* BaSe2 (C2/c): PBEsol mean atomic volume 32 Å³/atom [experiment: volume = 33.10 Å³/atom (diffraction)]
* PtHfSi (F-43m): PET-MAD-S 1.6 (machine-learned potential) lowest zone-center optical phonon frequency (negative if imaginary) 183.5 cm⁻¹
* CuPtSr (P-6m2): PBEsol formation energy from the elements -0.4 eV/atom
* W2SeSTe2 (P1): rVV10 formation energy from the elements -0.3 eV/atom
* YNa3O3 (Pm-3m): HSE06 formation energy from the elements -2.2 eV/atom
* SbSO3F (P2_1/m): r2SCAN formation energy from the elements -1.5 eV/atom
* GaInAu2Se4 (I-42m): PBEsol formation energy from the elements -0.3 eV/atom
* CaCdOS (P63mc): SG4 directional harmonic mean hole mass ⟨1/m_h*⟩⁻¹ 0.503 m₀, Hill shear modulus 28.82 GPa, E_Hill 76.03 GPa, elastic constant C11 110.9 GPa, elastic constant C12 51.31 GPa
* GaAu2AlBa (I-4m2), lattice parameters set to BaMgAu2Ga values: PBEsol near-Fermi-level density of states (DOS, window half-width ≈ 0.2 eV) 0.583 states/eV per atom, unscreened plasma energy averaged over polarisation directions 5.132 eV, bare in-plane plasma frequency ω_p,ab 5.716 eV, unscreened plasma frequency along c 3.697 eV, direction-averaged ρλ 12.37 10⁻¹⁶ Ω m², ρλ figure of merit for basal-plane transport 10.14 10⁻¹⁶ Ω m²
* Al2PtNi (P4/mmm): r2SCAN (remark: without LO-TO splitting) highest phonon wavenumber at q = 0 (without LO–TO splitting) 344 cm⁻¹
* Li3PSe4 (Pmn2_1), at p = 6 GPa: r2SCAN static ε_r 7
* inverse perovskite SnCa3O, uniaxial ε_[111] = -4.5%, ε_⊥ = 0: r2SCAN (remark: without LO-TO splitting) highest phonon wavenumber at q = 0 (without LO–TO splitting) 332 cm⁻¹
* Pd2LaCaAs2 (P-3m1): PET-OMat-S (machine-learned potential) Hill shear modulus 26.88 GPa, E_Hill 72.06 GPa, elastic constant C11 144.1 GPa, elastic constant C12 94.36 GPa, elastic constant C13 42.85 GPa, elastic constant C33 82.76 GPa
* CuAl (Cmcm): r2SCAN room-temperature resistivity 5 μΩ-cm [experiment: CuAl (C2/m): resistivity = 8.7 μΩ cm (295 K)]
* Al2Cu2Zn2ZrHf (P-4m2): r2SCAN+SOC mean atomic volume 15 Å³/atom
* La2Al2SeS3 (Pm): PBEsol polycrystalline transverse sound velocity 2.962 km/s, θ_D from elastic constants 352.2 K
* Al2GaP3 (I-4m2), ε_[001] = -1.2%, uniaxial: r2SCAN mean atomic volume 20 Å³/atom
* Na2TlInBr4 (P2/m), -3% uniaxial strain along [100]: LAK computed smallest valence-to-conduction band gap at the same k-point 3.222 eV
* Pd3Mg2Sb (P-3m1), under biaxial strain of -1.2% in the (0001) plane: PET-MAD-S 1.6 (machine-learned potential) lowest zone-center optical phonon frequency (negative if imaginary) 79.61 cm⁻¹
* ZrRb2Cl6 (R-3): HSE06+D3(BJ) computed VBM–CBM gap 4.9 eV
* Ti2SSe3 (Pm), +1.5% uniaxial strain along [100]: rVV10 mean atomic volume 22 Å³/atom
* Al4InP4As (R3m), ε_[1-100] = +1%, uniaxial: PBEsol lowest zone-center optical phonon frequency (negative if imaginary) 47.85 cm⁻¹, average electronic part of the relative permittivity 9.000, long-wavelength refractive index n_∞ averaged over polarisation directions 3.000
* Ga2Cu2STe3 (C2), ε_biax = +2% in the (001) plane, all other strains zero: HSE06 ⟨d_NN⟩ 2.469 Å, minimum first-shell coordination distance d_min of Ga 2.378 Å, maximum distance from Ga to its first-shell neighbors 2.664 Å
* Pb2AcAgSe4 (I4/mmm): HSE06 computed VBM–CBM gap 1.1 eV
* NbW3 (Pm-3n): LDA mean atomic volume 16 Å³/atom
* GaInCdSe2Te2 (C2): r2SCAN+SOC formation energy from the elements -0.6 eV/atom
* Zn2Ir2LaB (P4/mmm): MACE-MPA-0 (machine-learned potential) Hill shear modulus 75.48 GPa, E_Hill 192.5 GPa, elastic constant C11 315.5 GPa, elastic constant C12 92.33 GPa, elastic constant C13 72.04 GPa, elastic constant C33 210.2 GPa
* AgBSeS (Cc): PBEsol electron effective mass 0.65 m₀
* CoAlLi2O4 (P2/m): r2SCAN directional harmonic mean hole mass ⟨1/m_h*⟩⁻¹ 3.391 m₀
* SnSi3Ge6 (Cm): r2SCAN formation energy from the elements 0.0 eV/atom
* HgCdS2 (I-42d): r2SCAN (remark: doubtful) average electronic part of the relative permittivity 7.373, long-wavelength refractive index n_∞ averaged over polarisation directions 2.715
* HgBeS2 (P-4m2), ε_[001] = -2.25%, uniaxial: PET-MAD-S 1.6 (machine-learned potential) mean atomic volume 19 Å³/atom